[DFT-r2SCAN] tetragonal W3Al in P4/mmm, tetragonal: formation energy from the elements = 0.13 eV atom⁻¹
[r2SCAN+rVV10] tetragonal Ca3Sn2Se2S3 (110) in I4/mmm, tetragonal: γ_surf = 0.46 J/m^2
[DFT-r2SCAN] trigonal MgIr2Sn2 in P-3m1, trigonal: volumetric mass density = 11.42 g/cm^3, decomposition energy ΔE_d (compound minus competing phases) = 24 meV per atom, atomization energy per atom = 4.84 eV atom⁻¹, D(E_F) = 0.37 per eV per atom
[r2SCAN+rVV10] monoclinic Cu2HgGeTe4 in P2_1/m, monoclinic: magnetic moment = 0.00 Bohr magnetons per atom
[r2SCAN+rVV10] hexagonal Hf3GeN2 in P6_3/mmc, hexagonal: elongation ratio of the Wulff shape = 1.26, Wulff shape flatness = 1, Wulff-averaged surface energy = 2.09 J/m^2, formation energy at a particle size of 5 nm = -1.254 eV atom⁻¹, sphericity (Wulff construction) = 0.94, {0001} Wulff area fraction = 5 %
[DFT-r2SCAN] orthorhombic LaNiSn2 (131) in Cmcm, orthorhombic, no spin: work function Φ = 3.85 eV
[DFT-r2SCAN] argutite (GeO2): E_ST(h⁺) = 0.02 eV, ε_STH − ε_VBM = 0.70 eV
[DFT-r2SCAN] CaRuSb in P4/nmm, elements: metals: lowest E_f (antisite pair) = 3.59 eV
[DFT (LDA)] hexagonal Rh3SnGe2 (0001) in P6/mmm, hexagonal: γ_surf = 1.55 J/m^2
[DFT-HSE06] orthorhombic KNaSn2O2F6 in Pnma, orthorhombic: V/N = 15.2 Å³ per atom
[DFT-HSE06] monoclinic ZnGa2SnN4 in Pc, monoclinic: theoretical bandgap energy = 2.18 eV
[DFT-PBEsol] Fe2TiSi in Fm-3m, (110) surface, no spin: γ_surf = 2.97 J/m^2
[r2SCAN+rVV10] cubic La3MgO (111) in Pm-3m, cubic: work function Φ = 3.27 eV
[DFT-r2SCAN] orthorhombic CuTa2S4 in Pmn2_1, orthorhombic: magnetic moment = 0.00 Bohr magnetons per atom
[DFT-r2SCAN] TaBO4 in I41/amd: bulk modulus = 300 GPa
[DFT-r2SCAN] orthorhombic Sc3InO2 in Pmmn, orthorhombic: magnetic moment = 0.00 Bohr magnetons per atom
[DFT-r2SCAN] orthorhombic Ti5SiSb3 in Pnma, orthorhombic: V/N = 18.7 Å³ per atom
[DFT-r2SCAN] orthorhombic SrPoO3 in Pna2_1, orthorhombic: V/N = 16.6 Å³ per atom
[DFT-PBEsol] tetragonal Hf4TaN4H in I4/m, tetragonal: bulk modulus = 272 GPa
[DFT-r2SCAN] rhombohedral TlMgHgNbO6 in R3, rhombohedral: formation energy from the elements = -1.86 eV atom⁻¹
[r2SCAN+rVV10] rhombohedral Ga3Al2O6(AsO4) in R-3, rhombohedral: shear modulus = 80 GPa, E = 203 GPa
[DFT-r2SCAN] monoclinic Sc6SiS5 in C2/m, monoclinic: formation energy from the elements = -1.92 eV atom⁻¹
[DFT-HSE06] monoclinic SbAsO4 in P2_1/m, monoclinic: V/N = 16.3 Å³ per atom [experimental value: volume = 14.65 Å³/atom (diffraction)]
[r2SCAN+rVV10] rhombohedral Ba2As in R3m, rhombohedral (remark: the magnetic order is undecided): magnetic moment = 0.28 Bohr magnetons per atom